Simulation summary

tetragonal CaHf₂Rh₃ (No. 123), (100)-oriented surface, outermost layer a half layer of CaHf₂, subsurface 3 Rh | r2SCAN | outer atoms move out from slab middle (Ca): -0.06 Å | outer atoms move out from slab middle (Hf): -0.26 Å
CoSb2O6 (P42/mnm), (001) surface, ending in SbO2 over SbO2, from the bulk band edges | r2SCAN+U | ionization potential: 5.95 eV
olivine-type Mg2SiS4 (Pnma), (121) surface, ending in S over 2 S, from the bulk band edges | r2SCAN | ionization potential: 6.84 eV
tetradymite-type Sb₂Te₂Se (No. 166), neutral vacant tellurium site (Va_Te), Te-rich chemical potentials | r2SCAN+rVV10 | unrelaxed formation energy: 1.89 eV | change of net moment: 0.0 μB
sinoite (Si₂N₂O), hydrogen–hydrogen complex (Hᵢ–Hᵢ) | r2SCAN | transition level above valence band (+2/0): 1.02 eV
alpha-quartz SiO₂, carbon–sodium complex (C_O–Naᵢ) | HSE06 (remark: C_O–Na_i(+2) may not be converged; C_O–Na_i(+1) is lower with its parts further apart) | transition level above valence band (+2/+1): 1.48 eV | transition level below conduction band (+2/+1): 6.30 eV
rhombohedral CuGeO₃ (No. 148) | r2SCAN | volume: 17.0 Å³ per atom [observed: CuGeO3 (Pmma): volume 11.98 Å³/atom (diffraction)]
tetragonal ordered TiCoIrGa₀.₅Al₀.₅ (No. 115), (101)-oriented surface, outermost layer 2 Ti, subsurface 2 Ir | r2SCAN | work function: 3.15 eV